Simulation summary

1. TaV2Mo5 [I4/mmm, tetragonal]: rMS-RPBEl volume 15.2 Å³/atom
2. Ru2Ni4Al3Ge3 [I4/mmm, tetragonal]: SOGGA volume 12.3 Å³/atom
3. BaFeO3 [Pm-3m, cubic], -2.25% isotropic strain within the (001) plane: GGA-PBEsol volume 11.4 Å³/atom; vs measured: unstrained BaFeO3 (R3m): volume = 13.08 Å³/atom (293 K, diffraction)
4. B31 NiSi, +3% isotropic strain within the (001) plane: optB86b-vdW volume 12.4 Å³/atom; vs measured: unstrained NiSi (Pnma): volume = 12.15 Å³/atom (diffraction)
5. wurtzite LiF: PET-OMat-S (machine-learned potential) volume 10.3 Å³/atom; vs measured: LiF (Fm-3m): volume = 8.17 Å³/atom (diffraction)
6. ordered Hf1.5Ti0.5AlC [P3m1, trigonal]: HSE volume 15.9 Å³/atom
7. BaLaNO [R3m, rhombohedral]: MACE-MPA-0 (machine-learned potential) volume 20.0 Å³/atom
8. Ca2FeCo3Si2P2 [C2, monoclinic], -2.4% isotropic strain within the (001) plane: r²SCAN volume 13.7 Å³/atom
9. orthorhombic SrZrO3 [Pnma, orthorhombic], -1% isotropic strain within the (001) plane: r²SCAN volume 13.7 Å³/atom; vs measured: unstrained SrZrO3 (Pnma): volume = 13.79 Å³/atom (diffraction)
10. ordered Hg0.25Cd0.25Zn0.5Se [Pmm2, orthorhombic]: DFT-LDA volume 24.7 Å³/atom
11. Au2Ca2BiSb [P-4m2, tetragonal]: HSEsol volume 25.8 Å³/atom
12. Ra2YMoO6 [Fm-3m], -0.75% biaxial strain in the (001) plane: PET-MAD-S 1.6 (machine-learned potential) volume 15.2 Å³/atom
13. Ti3MoSi2 [Fmm2, orthorhombic]: r²SCAN volume 15.0 Å³/atom
14. Ge3Te4 [R-3m, rhombohedral]: r2SCAN+rVV10 volume 27.3 Å³/atom
15. MgTaIr2 [P4/mmm, tetragonal]: OFR2 volume 15.4 Å³/atom
16. LuSbSe [I4/mmm, tetragonal]: HSE volume 24.4 Å³/atom
17. La6IrO12 [R-3, rhombohedral], under uniaxial strain of +2.4% in the [0001] direction: r2SCAN+D3(BJ)-ATM volume 16.1 Å³/atom
18. zinc-blende CdTe [F-43m], +1.6% uniaxial strain along [110]: r²SCAN volume 35.4 Å³/atom; vs measured: unstrained CdTe (F-43m): volume = 34.01 Å³/atom (diffraction)
19. YSH [P-6m2, hexagonal]: PET-OMat-S (machine-learned potential) volume 15.2 Å³/atom
20. ordered ZnS0.25Se0.75 [P3m1, trigonal], -1.5% isotropic strain within the (0001) plane: Stillinger-Weber (force field) volume 21.7 Å³/atom
21. ZnIn2SSe3 [P1, triclinic]: GGA-PBEsol volume 25.7 Å³/atom
22. Cr2FeIr9 [P-3m1, trigonal]: MACE-MPA-0 (machine-learned potential) volume 14.0 Å³/atom
23. ordered WZr0.5Ti0.5N2 [P3m1, trigonal]: vdW-DF3-opt2 volume 10.4 Å³/atom
24. Rb2CaCl2I2 [I4/mmm, tetragonal], at 6 GPa: r²SCAN volume 31.2 Å³/atom